## AgMgSe2O6 (C2/m), +2.4% uniaxial strain along [100], other dimensions held
SevenNet-l3i5 (machine-learned potential) results
energy relative to the unstrained structure: 1.116 meV atom⁻¹
uniaxial stress (tension positive): 0.930 GPa

## AuCrSc2C (P4/mmm), at 4 GPa
r²SCAN+rVV10 results
DOS within ~0.2 eV of EF: 0.392 states/eV per atom
spin polarization P close to the Fermi level: 28.34 %

## GaB4N4P (R3m)
PBEsol results
DOS within ~0.2 eV of EF: 0.052 states/eV per atom

## TaNbAl4 (F-43m)
SCAN results
atomic volume: 16 Å3/atom

## CuAg9 (P4/mmm)
r²SCAN+SOC results
DOS within ~0.2 eV of EF: 0.248 states/eV per atom

## Sc2SeP (R-3m)
HSE06 results
DOS within ~0.2 eV of EF: 0.315 states/eV per atom
average electron speed at the Fermi level: 6.732 10⁵ m/s
polycrystalline shear modulus in the Voigt-Reuss-Hill approximation: 66.43 GPa
Young's modulus E in the Hill approximation: 161.8 GPa
elastic constant C11: 182.4 GPa
elastic constant C12: 47.06 GPa

## LiCd2GaTe4 (I-42m), at 3 GPa
r2SCAN results
static dielectric constant κ: 9

## H5NBr2 (Imm2), at 2 GPa
HSE06+D3 results
unit cell dimension a: 5.644 Å
length of lattice vector b: 5.801 Å
cell parameter along the c axis: 7.010 Å
ρ: 2.588 g/cm3
mean NN distance: 1.269 Å
minimum distance from Br to its nearest neighbors: 1.485 Å

## Zr2SiGeO8 (I-4m2)
HSE06 results
remark: doubtful: it includes the strain energy of another functional's geometry
energy of mixing ΔE_mix (reference states: ZrSiO4 and ZrGeO4, both in space group I41/amd): 5.627 meV atom⁻¹

## InGeGaTe3 (I4mm), +1% biaxial strain in the (100) plane
LDA results
remark: doubtful: the average over energy may be far from the value at the Fermi level itself, and can even change the other way
DOS within ~0.2 eV of EF: 0.349 states/eV per atom

## MoW2Ta (C2/m)
SevenNet-l3i5 (machine-learned potential) results
atomic volume: 16 Å3/atom

## CaI2 (calcium iodide) (P-62m)
PBEsol results
average high-frequency dielectric constant: 5.423
n_avg (long-wavelength limit, mean over directions): 2.329
ne − no: -0.021
lab value: CaI2 (P-3m1): refractive index = 1.8 (at 410 nm)

## Co4CuFeSc2C2 (I4/mmm), at 4 GPa
HSE06 results
atomic volume: 11 Å3/atom

## VOCl2Br (C2/m), on the lattice of TaOCl2Br
HSE06+D3(BJ) results
lowest optical-branch frequency at the BZ center (negative for an imaginary mode): -778.2 cm⁻¹

## Rh3PtCa2 (R-3m)
PET-OMat-S (machine-learned potential) results
bulk modulus K: 128 GPa

## alpha-calcium fluoride
PET-MAD-S 1.6 (machine-learned potential) results
atomic volume: 13 Å3/atom
lab value: volume = 13.58 Å³/atom (diffraction)

## KHfTe2 (R3m)
PBEsol results
remark: doubtful: it relaxed to a cell whose proportions differ from the given one's by over 8%
atomic volume: 30 Å3/atom

## CuPd2In (Fm-3m), on the lattice of HfPd2In
r²SCAN+D3(BJ)-ATM results
DOS within ~0.2 eV of EF: 0.422 states/eV per atom
average electron speed at the Fermi level: 8.112 10⁵ m/s

## Fe2Ba2OS2F2 (I4/mmm)
r2SCAN results
remark: without LO-TO splitting
highest Γ-point phonon frequency: 443 cm⁻¹

## RbSbCl3F (P1)
HSE06 results
remark: doubtful
directional harmonic mean hole mass ⟨1/mh*⟩⁻¹: 2.537 m_e

## TaLi3Se4 (P-43m)
rMGGAC results
directional harmonic mean hole mass ⟨1/mh*⟩⁻¹: 1.770 m_e

## ordered AuIn0.5Al1.5 (P-4m2)
PBEsol results
remark: without LO-TO splitting
highest Γ-point phonon frequency: 280 cm⁻¹

## AlGaB3N5 (R3m), at 10 GPa
PBEsol results
lowest optical-branch frequency at the BZ center (negative for an imaginary mode): 120.0 cm⁻¹
orientation-averaged phonon thermal conductivity at 300 K: 78.23 W/m-K
300 K lattice thermal conductivity (LTC) transverse to the c axis: 104.3 W/m-K
mean phonon thermal conductivity κph at 300 K, excluding phonon-isotope scattering: 84.28 W/m-K

## Pt4Mg3YSb4 (P-43m)
PBEsol results
remark: doubtful
DOS within ~0.4 eV of EF: 0.358 states/eV per atom
energy of mixing ΔE_mix (reference states: MgPtSb and YPtSb, both in space group F-43m): 20.15 meV atom⁻¹